Computed values

trigonal ordered InP₀.₅As₀.₅ in No. 156 by DFT-HSE06 -> calculated direct band gap 0.627 eV
rhombohedral scandium aluminum gallium oxide ScAl₂GaO₆ in No. 146 by B3LYP -> calculated direct band gap 6.700 eV
trigonal chromium manganese telluride CrMnTe₂ in No. 164 by AM05 -> net magnetic moment μ 1.77 μ_B/atom
Zr3Te2S in R32, +1.6% biaxial strain in the (0001) plane by BLYP (remark: without LO-TO splitting) -> highest phonon wavenumber at q = 0 (without LO–TO splitting) 221 cm⁻¹
rhombohedral indium gallium oxide InGaO₃ in No. 155, +0.5% biaxial strain parallel to (0001) by PET-OMat-S (machine-learned potential) -> average volume per atom 11.7 A^3/atom [expt.: unstrained InGaO3 (P63/mmc): volume 11.42 Å³/atom (diffraction)]
tetragonal potassium chlorostannate in No. 128, +3.6% biaxial strain parallel to (001) by MS2 -> calculated direct band gap 3.186 eV
hexagonal Ga₂B₂N₃P in No. 187, same cell size and shape as Al₂B₂N₃P by rev-vdW-DF2 -> mean nearest-neighbour distance 1.899 angstrom, average nearest-neighbor distance at the 3-coordinate Ga site 1.899 angstrom
hexagonal Ti₆VSiC₄ in No. 187, +1% biaxial strain parallel to (101̄0) by DFT-PBEsol -> lattice constant c 18.33 angstrom, crystal density 4.756 g/cm^3, mean nearest-neighbour distance 2.201 angstrom, minimum distance from V to its nearest neighbors 2.855 angstrom, longest V–neighbour distance in the first coordination sphere 3.042 angstrom, out-of-plane strain ε⊥ for the (101̄0) orientation -0.567 %
Sn8S3Se3Te2 in Pm by HSE06@PBE -> calculated direct band gap 0.921 eV
defect chalcopyrite zinc selenogallate by DFT (LDA) -> effective mass of electrons 0.12 m0
wurtzite gallium mononitride, +3.6% biaxial strain parallel to (112̄0) by DFT-PBEsol (remark: without LO-TO splitting) -> highest phonon wavenumber at q = 0 (without LO–TO splitting) 620 cm⁻¹ [expt.: unstrained GaN (P63mc): highest zone-centre phonon 692 cm⁻¹ (300 K, inelastic x-ray scattering)]
WO3 in Pm-3m, -0.8% uniaxial strain along [001] by PBE0@PBE -> calculated Eg 2.81 eV [expt.: unstrained WO3 (P21/c): band gap 2.7 eV]